Computed values

According to PBE+D3, rhombohedral Al4C3 (space group R-3m) (-1.6% (0001) biaxial strain) has a calculated smallest direct gap of 2.064 eV.

According to MEAM (force field), tetragonal CoPd (space group P4/mmm) has a volume of 13 Å³ per atom.

According to PET-OMAD-S+D3(BJ) (machine-learned potential), trigonal GeSSe (space group P3m1) has a volume of 19 Å³ per atom.

At the MACE-MPA-0 (machine-learned potential) level, orthorhombic Ir3O8 (space group Cmmm) shows a shear modulus (Hill average) of 95.30 GPa, a Young's modulus (Hill average) of 252.8 GPa, a Poisson's ratio (Hill average) of 0.326, a longitudinal speed of sound in a polycrystal of 6.303 km/s, a transverse speed of sound in a polycrystal of 3.201 km/s and an elastic Debye temperature of 474.1 K.

According to GLLB-SC, GeSi2N4 (space group Pm) has a calculated band gap of 5.7 eV.

In experiments on TaC (Fm-3m), the volume is 11.04 Å³/atom (diffraction). At the DFT-PBE level, WC-type TaC shows a volume of 12 Å³ per atom.

At the DFT (r2SCAN) level, orthorhombic Sn2GePb (space group Pmm2) (shear strain of +2.4% between the [010] and [001] directions) shows a density of states within about 0.2 eV of the Fermi level of 0.103 states/eV per atom.

At the PBE+D3(BJ) level, trigonal Hf2VSnSe8 (space group P-3m1) (shear strain of +3% between the [11-20] and [1-100] directions) shows a magnetic moment of 0.1 μB per atom.

At the SevenNet-l3i5 (machine-learned potential) level, TiSiO4 (space group Cmmm) shows a lowest optical phonon at the zone centre (negative if imaginary) of 143.5 cm⁻¹.

Experimentally, EuCd2As2 (P-3m1) has a = 4.44, c = 7.328 Å (trigonal CaAl2Si2-type, powder XRD). According to DFT-PBEsol, trigonal EuCd2As2 (space group P-3m1) has a density of 7.290 g/cm³, a mean distance to the nearest neighbour of 2.775 Å, a lattice constant a of 4.424 Å, a lattice constant c of 7.077 Å and a mean distance from the Eu site to its 6 nearest neighbours of 3.059 Å.

Experimentally, InTe (Fm-3m) at ambient pressure has a volume of 29.22 Å³/atom (diffraction). According to PBE+D3, InTe (space group Fm-3m) (at 3 GPa) has a volume of 29 Å³ per atom.

At the DFT-PBEsol level, Ag2NiSn (space group P4/nmm) (+3% biaxial strain in the (110) plane, other dimensions held) (remark: doubtful) shows an energy relative to the unstrained cell of 20.67 meV/atom.